Simulation summary

Q: What does r2SCAN+rVV10 give for WOF3 (P42/mnm)?
A: The net moment is 0.00 μB per atom.

Task: estimate the PBE result for orthorhombic Au1 Eu1 Ge1 (Imm2).
Answer: largest atomic moment 6.78 μB, magnetisation 1.21 T, size of the spin polarisation at Fermi level 64 % and lead of parallel spins over the best other order 11 meV per magnetic atom

Task: estimate the PBE result for rhombohedral N2 Sc1 Ti1 (R-3m).
Answer: calculated band gap 0.00 eV

Task: estimate the r2SCAN+rVV10 result for monoclinic B3 F1 O4 (Pc).
Answer: calculated band gap 7.71 eV

Q: What does HSE06 give for cubic Rb3 Se4 V1 (I-43m)?
A: The calculated band gap is 2.11 eV.

Task: estimate the r2SCAN result for Ru3As2P4 (Pnnm).
Answer: bulk modulus 186 GPa

Task: estimate the HSE06 result for rhombohedral Ag3VO4 (silver orthovanadate) (R3c).
Answer: calculated band gap 2.36 eV

Task: estimate the PBE result for tetragonal AISe.
Answer: density 5.46 g/cm³, cohesive energy 2.94 eV/atom and states at Fermi level 0.00 per eV per atom
Experimentally, it has a density of 5.81 g/cm³ (chalcopyrite, X-ray) and a cohesive energy of 3.122 eV per atom (mass spectrometry).

Q: What does HSE06 give for K2SnBi2 (Ibam)?
A: The calculated least direct gap is 0.77 eV.

Q: What does BEEF-vdW give for AuCu3-type LaPb3?
A: The volume is 31.7 Å³ per atom.
Measurements on it find a volume of 29.52 Å³/atom (diffraction).

Q: What does r2SCAN+U give for trigonal Cl6 Te1 V1 (P-31m)?
A: The density is 2.77 g/cm³.

Q: What does r2SCAN give for hexagonal Co1 Ni1 Si1 (P6_3/mmc)?
A: The calculated band gap is 0.00 eV.

Q: What does r2SCAN+rVV10 give for tetragonal Hf2 Te2 V1 (I4/mmm)?
A: The density is 9.38 g/cm³, the energy above competing phases is 38 meV/atom, the cohesive energy is 5.28 eV/atom and the states at Fermi level is 0.46 per eV per atom.

Q: What does HSE06 give for tetragonal Hf1 I6 Tl2 (P4/mnc)?
A: The calculated least direct gap is 2.91 eV.

Q: What does r2SCAN give for ilmenite-type CuVO3 (R-3)?
A: The density is 5.47 g/cm³, the energy above competing phases is -7 meV/atom and the cohesive energy is 5.33 eV/atom.

Q: What does r2SCAN give for tetragonal Ag1 Cl2 Cs1 (I-42d)?
A: The calculated band gap is 2.54 eV.
When Ag1 Cl2 Cs1 (Cmcm) is measured, the band gap is 4.17 eV (powder, UV-vis absorption).

Task: estimate the r2SCAN result for tetragonal As1 Ba1 Cs1 (P4/nmm).
Answer: density 4.17 g/cm³, energy above competing phases 34 meV/atom and cohesive energy 2.82 eV/atom

Q: What does r2SCAN+rVV10 give for rhombohedral KN3 (potassium azide) (R-3m)?
A: The density is 1.71 g/cm³, the energy above competing phases is 43 meV/atom and the cohesive energy is 4.03 eV/atom.
Experiment gives KN3 (I4/mcm) a density of 2.038 g/cm³.

Task: estimate the r2SCAN result for hexagonal YSeF (yttrium selenide fluoride) (P6_3/mmc).
Answer: net moment 0.00 μB per atom

Task: estimate the r2SCAN+rVV10 result for CaNb2N4 (P2/c).
Answer: net moment 0.00 μB per atom

Q: What does r2SCAN+rVV10 give for rhombohedral Hg1 Sb2 Te5 Tl2 (R3m)?
A: The density is 7.65 g/cm³, the energy above competing phases is 30 meV/atom and the cohesive energy is 2.55 eV/atom.

Q: What does r2SCAN+U give for monoclinic Co1 F6 W1 (C2)?
A: The density is 5.83 g/cm³ and the energy above competing phases is 11 meV/atom.

Q: What does r2SCAN+rVV10 give for hexagonal Br1 Cl1 Gd1 (P6_3mc)?
A: The calculated least direct gap is 0.88 eV.

Task: estimate the HSEsol result for orthorhombic Al1 Na1 Te2 (Pna2_1).
Answer: net moment 0.00 μB per atom